DFT results

Q: What does PET-OMAD-S+D3(BJ) (machine-learned potential) give for trigonal C6 Ge1 Sn5 [P31m]?
A: The bulk modulus B is 139 GPa.

Q: What does PET-OMAD-S (machine-learned potential) give for orthorhombic Cu1 In4 [Ccce]?
A: The bulk modulus B is 52 GPa.

Q: What does LDA give for rhombohedral Al2 As5 Ga2 In1 [R3m]?
A: The bulk modulus B is 71 GPa.

Q: What does PBE+D3 give for AlGa3Sb4 [P-43m]?
A: The bulk modulus B is 51 GPa.

Q: What does PBE give for monoclinic Ge1 S1 Sn1 Te1 [Cm]?
A: The bulk modulus B is 28 GPa.

Task: estimate the PET-OMAD-S (machine-learned potential) result for tetragonal Pb2 S1 Se3 Sn2 [I4/mmm].
Answer: bulk modulus B 51 GPa

Q: What does PET-MAD-S 1.6+D3(BJ) (machine-learned potential) give for InGa7Se8 [Pm]?
A: The bulk modulus B is 32 GPa.

Task: estimate the PET-OMat-S (machine-learned potential) result for Nb2W2Mo [Cm].
Answer: bulk modulus B 233 GPa

Q: What does SevenNet-l3i5 (machine-learned potential) give for rhombohedral Li3 Na1 Nb4 O12 [R3]?
A: The bulk modulus B is 94 GPa.

Task: estimate the PET-OMat-S+D3(BJ) (machine-learned potential) result for Ga2AlAsSb2 [Cmc21].
Answer: bulk modulus B 55 GPa

Q: What does PBEsol give for PbSnSSe [R3m]?
A: The bulk modulus B is 58 GPa.

Q: What does r2SCAN give for low cristobalite (SiO2)?
A: The bulk modulus B is 15 GPa.
In the lab, it shows a bulk modulus of 16.4 GPa (Hill average of Brillouin-scattering elastic constants).